Crystal & Space group & Case & lab value & Theory & Remark & Highest Γ-point phonon frequency [1/cm] \\
\hline
1T-PtS₂ & - & - & PtS2 (P-3m1): highest zone-centre phonon = 343 cm⁻¹ (film, Raman) & vdW-DF3-opt2 & doubtful: it relaxed to a cell whose proportions differ from the given one's by over 8%; without LO-TO splitting & 327 \\
Sc2HfO2 & Immm & - & - & r²SCAN & without LO-TO splitting & 506 \\
Zr2AgGa & P4/mmm & - & - & AM05 & without LO-TO splitting & 221 \\
Hg₅S₂Se₂Te & R3m & - & - & r²SCAN & without LO-TO splitting & 256 \\
MoN & P6₃/mmc & uniaxially strained by -0.5% along [0001] & - & HSE12s & without LO-TO splitting & 661 \\
LiThNSe & R-3m & shear strain of +2.25% between the [11-20] and [1-100] directions & - & HSE06 & without LO-TO splitting & 579 \\
Mg₂CdZnSe₄ & R3m & at the lattice parameters of Mg₂CdZnS₄ & - & r²SCAN & without LO-TO splitting & 385 \\
CsGeTlCl₆ & P312 & - & - & PBEsol & without LO-TO splitting & 238 \\
InAlP₂ & I-42d & (001) biaxial strain, ε = +1.5% & - & GFN1-xTB (tight binding) & without LO-TO splitting & 394 \\
chalcopyrite AgAlS₂ & - & - & - & r²SCAN & without LO-TO splitting & 441 \\
Mg₃BN₃ & P4/mmm & uniaxially strained by +1% along [001] & - & PET-OMAD-S (machine-learned potential) & without LO-TO splitting & 1730 \\
Sb₂Se₂Te & R3m & uniaxially strained by -2% along [0001] & - & r2SCAN+D3(BJ) & without LO-TO splitting & 194 \\